Ac2Y4O8IBr (I4/mmm); DFT (PBEsol); calculated direct band gap: 2.011 eV
ZnAl2O4 spinel (Fd-3m), +2.4% biaxial strain in the (111) plane; r2SCAN meta-GGA; mean atomic volume: 9.8 Å³ per atom; vs measured: unstrained ZnAl2O4 (Fd-3m): volume = 9.46 Å³/atom (diffraction)
trigonal BaSn2Te3 (P-3m1), P-3m1 order with 17% unlike pairs; r2SCAN meta-GGA; formation energy per atom: -0.84 eV atom⁻¹
orthorhombic Rh5RuAl6 (Cmmm); SevenNet-l3i5 (machine-learned potential); formation energy per atom: -1.07 eV atom⁻¹
Cr2NiGe (P4/mmm); r2SCAN meta-GGA; density of electronic states g(E) within roughly 0.2 eV on either side of the Fermi level: 0.670 states/eV per atom; average band velocity magnitude at E_F: 3.636 10⁵ m/s
hexagonal Hf2Sn (P63/mmc); DFT (PBEsol); mean atomic volume: 20.8 Å³ per atom
tetragonal Ga4SnSb2Se (I-42m); DFT (PBEsol) (remark: without LO-TO splitting); highest Γ-point phonon frequency: 229 1/cm
tetragonal BaAl2ZrO6 (P4/mmm); r2SCAN meta-GGA; lattice parameter a: 3.744 Å; cell length c: 7.462 Å; calculated density: 6.008 g/cm^3; mean nearest-neighbor separation: 1.998 Å; distance from zirconium to the closest atom in its first coordination shell: 2.454 Å; longest Zr bond length in the first coordination shell: 2.648 Å
InGa3PSb3 (Amm2), -1.5% biaxial strain in the (100) plane; r2SCAN meta-GGA; median of the optical transition energies: 3.559 eV; strain energy: 5.029 meV/atom; ⟨σ_∥⟩ (tension positive): -1.885 GPa
trigonal ZrCo2Sb2 (P-3m1), at 1.5 GPa; LAK; density of electronic states g(E) within roughly 0.2 eV on either side of the Fermi level: 0.653 states/eV per atom
rhombohedral Ti5V2 (R-3m); WC; density of electronic states g(E) within roughly 0.2 eV on either side of the Fermi level: 1.518 states/eV per atom
cubic YRuZn4 (F-43m); rVV10 (remark: without LO-TO splitting); highest Γ-point phonon frequency: 290 1/cm
tetragonal Ba5Bi2OTe (P4/mmm); SCAN; calculated bandgap: 0.69 eV
tetragonal CoNi2Zn (P4mm); DFT (PBEsol); mean atomic volume: 10.9 Å³ per atom
rhombohedral SbRhF6 (R-3); SevenNet-l3i5 (machine-learned potential); G_Hill: 16.74 GPa; Young's modulus (Voigt–Reuss–Hill average): 39.62 GPa; C11: 38.20 GPa; C12: -1.42 GPa; C13: 20.75 GPa; C33: 55.09 GPa
tetragonal Li2SrCrO4 (I-42m); r2SCAN+SOC; largest single-site spin moment (m_max): 1.813 μ_B; maximum absolute local orbital moment: 0.027 μ_B
AgInS2 (Ama2); HSE06 hybrid DFT; calculated bandgap: 0.26 eV; vs measured: AgInS2 (chalcopyrite, I-42d): band gap = 1.9 eV (direct, at unspecified low temperature, electroreflectance)
monoclinic Ag2AlInO4 (P2/m); TASK; directionally averaged hole effective mass (harmonic mean): 0.780 m_e
tetragonal Ta4Pd (I4/m); DFT (PBEsol); C33: 280.2 GPa; C44: 75.91 GPa; ν_VRH: 0.356; longitudinal sound speed in the polycrystalline material: 4.322 km/s; shear sound speed (polycrystalline): 2.042 km/s; Debye temperature from elastic constants: 265.6 K
stishovite (SiO2) (P42/mnm); MACE-MPA-0 (machine-learned potential); mean atomic volume: 8.1 Å³ per atom; vs measured: volume = 7.75 Å³/atom (diffraction)
rhombohedral Pb5SnZnSe7 (R3m), +1% uniaxial strain along [0001]; r2SCAN meta-GGA; mean atomic volume: 28.0 Å³ per atom
triclinic AgAuS (P1), P1 order with 62% unlike pairs; r2SCAN+D3(BJ); directionally averaged hole effective mass (harmonic mean): 0.394 m_e
rhombohedral CaCdAl4Ge2 (R-3m), on the lattice of CaCuAl4Ge2; BEEF-vdW; density of electronic states g(E) within roughly 0.2 eV on either side of the Fermi level: 0.228 states/eV per atom
HfGe7N8O4 (Imm2); DFT (PBEsol); lowest q = 0 optical phonon frequency ν_opt (minus sign if imaginary): -644.2 1/cm
orthorhombic CdSiO3 (Pmma); HSE06+BSE; index of refraction at 589 nm (excitons included): 1.861; vs measured: CdSiO3 (orthorhombic): refractive index = 1.739 (at 589 nm)
Mg3Pt2Cd2 (R-3m); optB88-vdW (remark: doubtful: it includes the strain energy of another functional's geometry); formation energy per atom: -0.52 eV atom⁻¹
rhombohedral LaFeO3 (R-3c), -1% uniaxial strain along [11-20]; DFT-LDA; net spin moment: 0.78 μ_B/atom; vs measured: unstrained LaFeO3 (orthorhombic perovskite, Pnma): saturation moment per atom = 0.0088 μB (single crystal, in a saturating field, weak ferromagnetic moment of canted antiferromagnet, bulk)
Zr5SSe5Te4 (P3m1); rev-vdW-DF2; density of electronic states g(E) within roughly 0.4 eV on either side of the Fermi level: 0.311 states/eV per atom
KOsOBr4 (C2/m), -1.6% uniaxial strain along [001]; r2SCAN+D3(BJ); longest Br bond length in the first coordination shell: 2.523 Å; average strain perpendicular to the loading direction: 0.367 %
rhombohedral Pt2AgSn4 (R-3m); r2SCAN meta-GGA; lattice parameter a: 4.411 Å; cell length c: 27.74 Å; calculated density: 10.37 g/cm^3; mean nearest-neighbor separation: 2.749 Å
monoclinic Ni4PdAgIn6 (P2/m); r2SCAN meta-GGA; calculated density: 8.486 g/cm^3; mean nearest-neighbor separation: 2.661 Å; lattice parameter a: 5.332 Å; unit-cell edge length b: 8.886 Å; cell length c: 5.363 Å; lattice parameter β (conventional cell): 118.8 degrees
triclinic C7H8O2Te (P-1), -0.75% uniaxial strain along [010]; HSE06+D3; calculated direct band gap: 2.998 eV; strain energy: 0.079 meV/atom; longitudinal stress in uniaxial tension (+) or compression (−): -0.139 GPa